Simulation summary

According to HSE06, ZrMoWN3 (space group Imm2) (with the lattice vectors of ZrMoCrN3) has a computed band gap of 0.00 eV.
At the HSE12s level, rhombohedral perovskite lanthanum aluminium oxide shows a computed band gap of 5.57 eV. Measurements on it find a band gap of 5.6 eV (single crystal, optical measurement).
According to PBEsol, YB12 (space group Fm-3m) has a computed band gap of 0.00 eV. As measured, YB12 (Fm-3m) has a band gap of 0 eV (a metal, no gap).
At the HSE06 level, K2ScInO4 (space group P-6m2) shows a computed band gap of 4.01 eV.
At the HSE06 level, Nb2O5 (diniobium pentoxide) (space group Pmma) (+2% equibiaxial strain in (001), other strain components zero) shows a computed band gap of 2.56 eV. Measurements on unstrained Nb2O5 (phase not stated) find a band gap of 3.4 eV (approximate).
At the HSE06 level, Cd2Zn4STe2Se3 (space group Cm) (ε_biax = -2% in the (001) plane) shows a computed band gap of 1.80 eV.
At the r2SCAN level, CdTiN2 (space group I4_1/amd) (with the lattice vectors of CdHfN2) shows a computed band gap of 0.39 eV.
At the HSEsol level, KNaSrCaI6 (space group R3) (-1% uniaxial strain parallel to [11-20]) shows a computed band gap of 4.93 eV.
At the r2SCAN level, Rb2AgAsF6 (space group Fm-3m) (with the lattice vectors of Rb2AgRuF6) shows a computed band gap of 2.58 eV.
At the PBEsol+DMFT level, CoFe5 (space group Amm2) (+1.6% uniaxial strain along [100]) shows a computed band gap of 0.00 eV.
At the HSE06 level, Mg2C (magnesium methanide) (space group Fm-3m) shows a computed band gap of 1.43 eV.
According to DD-RSH-CAM, lithium niobate-type magnesium titanium trioxide (uniaxial strain ∥ [1-100]: +2.25%, transverse dimensions constant) has a computed band gap of 6.60 eV. When unstrained MgTiO3 (R-3) is measured, the band gap is 3.7 eV (298 K).
According to HSE06+D3(BJ), Sn2S3Se (space group C2/m) (ε_biax = +2% in the (001) plane) has a computed band gap of 1.55 eV.
According to MS1, SnZrSe2Te2 (space group Cm) (ε_biax = -3.6% in the (100) plane) has a computed band gap of 0.00 eV.
According to DD-RSH-CAM, POI3 (space group Pmn21) (remark: doubtful: the differences between the cells may be largely numerical noise or rounding) has a computed band gap of 4.38 eV.
According to HISS, Nb5In3 (space group Cmmm) has a computed band gap of 0.00 eV.
According to r2SCAN, Ta3NbCo8Ga4 (space group Pm-3m) (in the ferromagnetic phase) has a computed band gap of 0.00 eV.
According to rVV10, C4H5N3O2 (space group P1) (at a pressure of 2 GPa) has a computed band gap of 1.77 eV.
At the LDA level, GaInBi2 (space group Ama2) shows a computed band gap of 0.00 eV.
At the vdW-DF3-opt2 level, Ca2HfO4 (space group I4/mmm) shows a computed band gap of 3.54 eV.
According to HSE06, gamma-TaNO (ε_biax = -1.6% in the (100) plane) has a computed band gap of 3.46 eV. In the lab, unstrained TaNO (C2/m) shows an optical gap of 2.15 eV (roughly, at an unstated temperature).
According to GW (G₀W₀@r2SCAN), MgAl10O16 (space group R3m) (uniaxial strain ∥ [1-100]: +1.6%, transverse dimensions constant) has a computed band gap of 7.42 eV.
According to PBEsol, AgCu2BiF8 (space group I-4) (-1.2% uniaxial strain parallel to [110]) has a computed band gap of 0.00 eV.
At the HSE06+D3 level, HgP2 (space group P6_3/mmc) (ε_biax = +1% in the (0001) plane) shows a computed band gap of 0.47 eV.